Calculations on Cd3 Hf1 (space group I4/mmm) with r2SCAN yield a calculated band gap of 0.00 eV.
With GW (G₀W₀@PBE), we obtain for ordered Si₀.₅Ge₀.₅ (space group P-6m2) a calculated band gap of 0.86 eV. In experiments on Si0.5Ge0.5 (alloy, amorphous), the optical gap is 1.43 eV (film, hydrogenated a-Si,Ge:H, about 50 at.% Ge, magnetron sputtered, Tauc plot).
With rVV10, we obtain for La2Ag2Ge3O10 (space group I4/mmm) a calculated band gap of 0.42 eV.
Calculations on ordered GaTe₀.₂₅Se₀.₇₅ (space group P3m1) with PBE yield a calculated band gap of 0.45 eV.
With rSCAN, we obtain for Sn2GeSiO8 (space group Cmmm) a calculated band gap of 2.13 eV.
With LDA, we obtain for Pb2CuCdO4 (space group P4/mmm) (at 6 GPa) a calculated band gap of 0.00 eV.
With PBEsol, we obtain for HfWO5 (space group Pm) (+1.5% biaxial strain in the (100) plane) a calculated band gap of 0.21 eV.
Calculations on ordered Zr₀.₅Ti₀.₅N (space group R-3m) with TPSS yield a calculated band gap of 0.00 eV.
With HSE06, we obtain for Janus SnSSe (space group P3m1) a calculated band gap of 1.65 eV. Experimentally, SnSSe (alloy, P-3m1) has a band gap of 1.59 eV (nanostructure, diffuse reflectance).
With PBE, we obtain for a 2D form of Se4 Sn1 V1 (-1% in-plane uniaxial strain perpendicular to the shortest lattice vector) a calculated band gap of 0.00 eV.
Calculations on CsPbI2Br (space group Pmmm) (started as Pmmm) with GW (G₀W₀@PBE) yield a calculated band gap of 2.95 eV.
With HSE03, we obtain for Hf2 S6 Ti1 (space group C2/m) a calculated band gap of 0.99 eV.